1. ZnGeAsP (I2₁2₁2₁, #24): r2SCAN volume per atom 21.2 Å³ per atom
2. monoclinic ZnWO₄: PBE ρ 7.61 g/cm3, E_hull (compound itself excluded from the hull) -6 meV/atom, cohesive energy 5.59 eV per atom [measured: density = 7.87 g/cm³]
3. MgZrS2 (P63/mmc): HSE06 theoretical smallest direct band-gap energy E_g,dir 0.82 eV
4. Hf2Zr2Zn3 (I4/mmm): r2SCAN volume per atom 18.8 Å³ per atom
5. Na₃Ca₃AlP₄ (P6₃mc, #186): r2SCAN ΔH_f -1.03 eV per atom
6. Ba2SrIrO6 (C2/m): PBE net spin moment 0.00 μ_B/atom
7. Cs3AgO (P63/mmc): PBE ΔH_f -0.61 eV per atom
8. MgNiH4 (Cmcm): PBEsol, harmonic lowest zone-centre optic phonon wavenumber calculated with PBEsol (negative when imaginary) -29 cm⁻¹, highest Γ-point phonon frequency without LO-TO splitting (PBEsol) 1744 cm⁻¹, lowest cell-doubling zone-boundary phonon frequency from PBEsol (imaginary frequencies given as negative) -44 cm⁻¹, PBEsol frequency of the most unstable phonon mode (negative, or 0 if no mode is unstable) -44 cm⁻¹, upper edge of the PBEsol phonon spectrum 1781 cm⁻¹
9. M-type YbTaO₄: r2SCAN (remark: the magnetic order is undecided) largest local moment 0.94 μ_B, magnetization 0.16 T, energy change from FM to the most stable non-FM ordering 0.0 meV per magnetic atom [measured: YbTaO4 (M' monoclinic, P2/c): saturation moment per atom = 0.249 μB (powder, isothermal magnetization up to 14 T)]
10. FeCo₂Ir₂ (R3̄m, #166): r2SCAN (remark: the magnetic order is undecided) net spin moment 1.56 μ_B/atom
11. NaBiHgF₆ (P3, #143): HSE06 theoretical band-gap energy 4.73 eV
12. LaVO3 (I4/mcm): r2SCAN+U theoretical band-gap energy 1.32 eV [measured: LaVO3 (Pnma): band gap = 1.1 eV (optical spectroscopy)]